1. tetragonal YScIn$_6$ (space group P4/mmm): r2SCAN theoretical band gap 0.0 eV
2. monoclinic Cd$_2$Sn$_2$SiO$_8$ (space group C2/m): PBEsol average electron effective mass 0.22 m_e
3. tetragonal CClN (space group I4mm): RS-DDH theoretical minimum vertical band gap 9.830 eV
4. rhombohedral Se (space group R-3), at 3 GPa: PBEsol+D3+SOC average electron effective mass 0.27 m_e
5. Mg2MnIBr5 (space group Cm), no spin: MS0 (remark: doubtful: it includes the strain energy of another functional's geometry) ΔE vs. FM start 2326 meV per Mn atom
6. HAlS2 (space group Pmn21): HSE06+D3(BJ) theoretical band gap 2.7 eV
7. tetragonal Ti$_4$NbGa$_3$ (space group I4/mmm): MACE-MPA-0 (machine-learned potential) (remark: without LO-TO splitting) ω$_{max}$(Γ) 235 cm^-1
8. tetragonal FeCo$_2$Al$_3$ (space group P4/mmm): PBEsol near-Fermi-level density of states (DOS, window half-width ≈ 0.4 eV) 0.662 states/eV per atom, spin polarization around the Fermi energy -22.07 %, highest spin magnetic moment among all atomic sites 0.384 μ_B
9. tetragonal Sn$_4$SSe$_2$Te (space group P4/mmm): LDA Voigt–Reuss–Hill shear modulus 31.27 GPa, modulus of elasticity (Hill average) 79.67 GPa, elastic tensor component C$_{11}$ 97.13 GPa, elastic tensor component C$_{12}$ 63.72 GPa, elastic tensor component C$_{13}$ 12.02 GPa, elastic tensor component C$_{33}$ 158.8 GPa
10. tetragonal LuTi$_2$FeN (space group P4/mmm), at p = 3 GPa: PBEsol magnetic moment per atom 0.4 Bohr magnetons per atom
11. rhombohedral Ta$_4$C$_3$P (space group R-3m): HSE06 (remark: without LO-TO splitting) ω$_{max}$(Γ) 678 cm^-1
12. tetragonal AuZn$_2$Pb (space group P4/mmm): r2SCAN (remark: doubtful: two programs disagree under PBEsol) RI at 193 nm 0.704
13. orthorhombic GaB$_3$N$_4$ (space group Imm2): r²SCAN+D3(BJ) d$_{max}$ from B to its first coordination shell 1.585 Å
14. tetragonal KLiCrO$_4$ (space group I-4), biaxial ε$_∥$ = +1%, (001) plane: r2SCAN (remark: doubtful) m$_h$* (harmonic average over directions) 6.102 m_e
15. ZnS (space group Cmcm): r²SCAN0+SOC theoretical minimum vertical band gap 4.291 eV [experiment: ZnS (sphalerite, F-43m): band gap = 3.6 eV (at Γ)]
16. V5Ta (space group P-62m): SevenNet-0 (machine-learned potential) cell volume per atom 15 Å3/atom
17. rhombohedral Sc$_2$PbZrO$_6$ (space group R3): RPA@r²SCAN ΔE$_f$ -3.2 eV per atom
18. Mg2Cu3SbO6 (space group R-3c), -0.8% biaxial strain in the (10-10) plane: MACE-MPA-0+D3(BJ) (machine-learned potential) strain-induced change in total energy 1.375 meV atom⁻¹, mean in-plane stress σ$_∥$ (positive = tensile) -2.327 GPa
19. monoclinic CsAgAu$_2$Se$_2$ (space group C2/m): PBEsol ΔE$_f$ -0.4 eV per atom
20. tetragonal Fe$_3$Pt (space group P4/mmm): LDA magnetic moment per atom 2.1 Bohr magnetons per atom [experiment: Fe0.75Pt0.25 (Pm-3m): saturation moment per atom = 2.15 μB]
21. orthorhombic SrRhO$_3$ (space group Imma): BLYP (remark: doubtful: it includes the strain energy of another functional's geometry) ΔE$_f$ -1.9 eV per atom
22. rhombohedral Y$_5$C (space group R-3m), +1.2% strain applied along the [1-100] axis: r2SCAN theoretical band gap 0.0 eV
23. triclinic C$_{20}$H$_{16}$Br$_2$ (space group P-1), at p = 4.5 GPa: rVV10 average electron effective mass 1.17 m_e
24. trigonal ZrSeTe (space group P3m1), biaxial ε$_∥$ = +1.2%, (0001) plane: rev-vdW-DF2 cell volume per atom 28 Å3/atom
25. Fe3Ni (space group Cmmm): EAM (force field) cell volume per atom 12 Å3/atom
26. tetragonal Ta$_5$Zr$_2$ (space group I4/mmm): r2SCAN cell volume per atom 20 Å3/atom
27. monoclinic Ga$_4$Al$_3$InAs$_6$Sb$_2$ (space group Cm), +2.4% strain applied along the [100] axis: PBEsol (remark: doubtful: the gap is so narrow that the bands may be inverted) m$_h$* (harmonic average over directions) 0.307 m_e
28. In5AlN3As3 (space group P3m1), on the lattice of In5AlN3P3: HSE06 theoretical band gap 0.0 eV
29. monoclinic MgCd$_3$Se$_4$ (space group P2$_1$/m): HSEsol theoretical minimum vertical band gap 0.800 eV
30. cubic TeSe$_2$ (space group Pa-3): PET-OMat-S (machine-learned potential) (remark: doubtful: it includes the strain energy of another functional's geometry) relative energy vs. the P41212 polymorph 85.92 meV atom⁻¹
31. Re2Pt2Se5Te3 (space group P3m1): r²SCAN+rVV10 (remark: doubtful) cell volume per atom 23 Å3/atom
32. C10H6As4S4 (space group Fmmm): HSE06+D3(BJ) ΔE$_f$ 0.3 eV per atom